Simulation summary

DFT (PBEsol) gives MgZnO2 in P3m1, no. 156 (pressurized to 1.5 GPa) an a-axis length of 3.257 angstrom, a c of 5.106 angstrom, a density ρ of 4.308 g/cm^3, an average nearest-neighbor distance of 1.966 angstrom, a smallest first-neighbour distance of oxygen of 1.957 angstrom and a longest center-to-vertex distance in the O coordination polyhedron of 1.981 angstrom.

DFT (PBE) gives ZnSiN2 in P3m1, no. 156 (pressurized to 3 GPa) an a-axis length of 3.054 angstrom, a c of 5.244 angstrom, a density ρ of 4.762 g/cm^3 and an average nearest-neighbor distance of 1.784 angstrom.

DFT (PBEsol) predicts that a nanosheet of WMoS2Se2 has an a-axis length of 3.210 angstrom, a lattice constant b of 5.547 angstrom, an average nearest-neighbor distance of 2.433 angstrom and a separation of the outermost nuclei along the surface normal of 3.373 angstrom.

DFT (PBE) predicts that a sheet of Hg2MoO4 has an a-axis length of 5.006 angstrom, a lattice constant b of 8.012 angstrom, an average nearest-neighbor distance of 1.911 angstrom and a separation of the outermost nuclei along the surface normal of 4.555 angstrom.

Measurements on CsPbBr3 (Pm-3m) find a = 5.874 Å (perovskite, high-temperature form). Measurements on CsPbBr3 (orthorhombic, Pnma) find a density of 4.87 g/cm³ (300 K). DFT (PBE) gives cubic CsPbBr3 in Pm-3m, no. 221 an a-axis length of 6.010 angstrom, a density ρ of 4.436 g/cm^3 and an average nearest-neighbor distance of 3.254 angstrom.

PBE+U gives RbCrSi3O8 in P-1, no. 2 an a-axis length of 7.266 angstrom, a lattice constant b of 7.809 angstrom and a c of 8.412 angstrom.

As measured, CuCl (F-43m) has a = 5.406 Å (γ, cubic, 298 K) and a density of 4.14 g/cm³ (γ, zincblende). DFT (PBEsol) predicts that zinc-blende CuCl has an a-axis length of 5.287 angstrom, a density ρ of 4.451 g/cm^3 and an average nearest-neighbor distance of 2.289 angstrom.

Experimentally, SrSnO3 (perovskite, Pnma) has a density of 6.434 g/cm³ (from unit-cell volume). DFT (PBE) gives tetragonal perovskite SrSnO3 an a-axis length of 5.738 angstrom, a c of 8.352 angstrom, a density ρ of 6.144 g/cm^3, an average nearest-neighbor distance of 2.188 angstrom and a minimum distance from Sn to any other atom of 2.083 angstrom.

DFT (PBEsol) gives SnGeSi2O8 in Cmm2, no. 35 (+3.6% uniaxial deformation along [100]) an a-axis length of 6.349 angstrom, a lattice constant b of 6.299 angstrom, a c of 5.701 angstrom, a density ρ of 5.470 g/cm^3, an average nearest-neighbor distance of 1.815 angstrom and a smallest first-neighbour distance of silicon of 1.778 angstrom.

DFT (PBE) predicts that ScInO3 in R3c, no. 161 ((0001) biaxial strain, ε = -4.5%) has an a-axis length of 5.213 angstrom, a c of 15.29 angstrom, a density ρ of 5.754 g/cm^3, an average nearest-neighbor distance of 2.045 angstrom, a smallest first-neighbour distance of scandium of 2.028 angstrom and a longest center-to-vertex distance in the Sc coordination polyhedron of 2.199 angstrom.

DFT (PBE) predicts that In2GaAlS6 in P-6m2, no. 187 has an a-axis length of 3.997 angstrom, a c of 15.50 angstrom, a density ρ of 4.016 g/cm^3, an average nearest-neighbor distance of 2.461 angstrom, a smallest first-neighbour distance of gallium of 2.308 angstrom and a longest center-to-vertex distance in the Ga coordination polyhedron of 2.543 angstrom.

DFT (PBE) predicts that In2AlAsSb2 in Imm2, no. 44 ((001) biaxial strain, ε = -3%) has an a-axis length of 4.337 angstrom, a lattice constant b of 4.376 angstrom, a c of 19.53 angstrom, a density ρ of 5.152 g/cm^3, an average nearest-neighbor distance of 2.677 angstrom and a smallest first-neighbour distance of arsenic of 2.543 angstrom.

DFT (PBE) predicts that SrPbTi2O6 in Pmm2, no. 25 has an a-axis length of 3.821 angstrom, a lattice constant b of 7.679 angstrom, a c of 4.722 angstrom, a density ρ of 5.831 g/cm^3 and an average nearest-neighbor distance of 1.997 angstrom.

DFT (PBEsol) gives Ga2AlN3 in P63mc, no. 186 an a-axis length of 3.158 angstrom, a c of 15.38 angstrom, a density ρ of 5.213 g/cm^3 and an average nearest-neighbor distance of 1.919 angstrom.

Experiment gives ZrOS (cubic, P213) a density of 4.87 g/cm³. DFT (PBE) gives PbFCl-type ZrOS an a-axis length of 3.611 angstrom, a c of 6.392 angstrom, a density ρ of 5.550 g/cm^3, an average nearest-neighbor distance of 2.384 angstrom, a smallest first-neighbour distance of oxygen of 2.200 angstrom and a longest center-to-vertex distance in the O coordination polyhedron of 2.200 angstrom.

DFT (PBEsol) predicts that CaAl2HfO6 in R32 (at 12 GPa) has an a-axis length of 5.140 angstrom, a c of 12.21 angstrom, a density ρ of 6.572 g/cm^3, an average nearest-neighbor distance of 1.904 angstrom, a smallest first-neighbour distance of oxygen of 1.830 angstrom and a longest center-to-vertex distance in the O coordination polyhedron of 2.032 angstrom.

PBE+D3(BJ) gives TiMoSe2Te2 in Pm, no. 6 (pressurized to 0.5 GPa) an a-axis length of 5.970 angstrom, a lattice constant b of 3.446 angstrom, a c of 13.08 angstrom, a density ρ of 6.952 g/cm^3, an average nearest-neighbor distance of 2.595 angstrom and a smallest first-neighbour distance of tellurium of 2.726 angstrom.

DFT (PBEsol) gives NbWV2O8 in Cmm2, no. 35 ((100) biaxial strain, ε = -2.4%) an a-axis length of 6.696 angstrom, a lattice constant b of 6.529 angstrom, a c of 5.580 angstrom, a density ρ of 6.897 g/cm^3, an average nearest-neighbor distance of 1.914 angstrom and a smallest first-neighbour distance of vanadium of 1.836 angstrom.

When BaMn2Sb2 (I4/mmm) is measured, a = 4.397, c = 14.33 Å (tetragonal ThCr2Si2-type, single crystal, 300 K, single-crystal XRD). DFT (PBEsol) predicts that BaMn2Sb2 in I4/mmm (remark: not the ground state) has an a-axis length of 4.442 angstrom, a c of 12.53 angstrom, a density ρ of 6.594 g/cm^3, an average nearest-neighbor distance of 2.830 angstrom, a smallest first-neighbour distance of manganese of 2.646 angstrom and a longest center-to-vertex distance in the Mn coordination polyhedron of 2.646 angstrom.

DFT (PBEsol) predicts that InAl3P4 in Pm, no. 6 (pressurized to 0.5 GPa) has an a-axis length of 6.444 angstrom, a lattice constant b of 3.920 angstrom, a c of 6.792 angstrom, a density ρ of 3.094 g/cm^3, an average nearest-neighbor distance of 2.378 angstrom and a smallest first-neighbour distance of phosphorus of 2.332 angstrom.

DFT (PBE) gives Y3AlN4 in P-43m an a-axis length of 5.059 angstrom, a density ρ of 4.484 g/cm^3 and an average nearest-neighbor distance of 2.094 angstrom.

Measurements on Ni2In3 (P-3m1) at ambient pressure find a = 4.39 Å (experimental value quoted from a crystallographic compilation). DFT (PBEsol) gives Ni2In3 in P-3m1, no. 164 (pressurized to 6 GPa) an a-axis length of 4.283 angstrom, a c of 5.199 angstrom, a density ρ of 9.284 g/cm^3, an average nearest-neighbor distance of 2.581 angstrom, a smallest first-neighbour distance of nickel of 2.581 angstrom and a longest center-to-vertex distance in the Ni coordination polyhedron of 2.881 angstrom.

PBE+D3(BJ) predicts that SbGaSeTe2 in R3m, no. 160 has an a-axis length of 4.050 angstrom, a c of 28.54 angstrom, a density ρ of 6.457 g/cm^3 and an average nearest-neighbor distance of 2.845 angstrom.

DFT (PBE) gives Na4BaN2 in I41/amd, no. 141 (pressurized to 6 GPa) an a-axis length of 4.389 angstrom, a c of 28.26 angstrom, a density ρ of 3.139 g/cm^3, an average nearest-neighbor distance of 2.348 angstrom, a smallest first-neighbour distance of sodium of 2.195 angstrom and a longest center-to-vertex distance in the Na coordination polyhedron of 2.530 angstrom.